compound & space group & system & functional & net magnetic moment [μB per atom] & observed \\
\hline
RbSbV$_{2}$O$_{7}$ & P2/c & - & PBE+U & 0.18 & - \\
FePd & R$\bar{3}$m & - & PBE & 1.57 & Fe0.5Pd0.5 (alloy, Fm-3m): saturation moment per atom 1.604 μB \\
NiHgP$_{2}$O$_{7}$ & C2/c & - & r2SCAN & 0.18 & - \\
AlFe$_{2}$Y$_{2}$Sb & Amm2 & - & r2SCAN & 0.67 & - \\
CuCo$_{6}$ & R$\bar{3}$m & +1% biaxial strain in the (0001) plane & PBEsol & 1.37 & - \\
VNbHf$_{2}$O$_{8}$ & Cmm2 & - & PBE & 0.17 & - \\
ZnCoOTe & P3m1 & - & PBE+U & 0.66 & - \\
Cd$_{2}$Ti & P6$_{3}$/mmc & - & LDA & 0.39 & - \\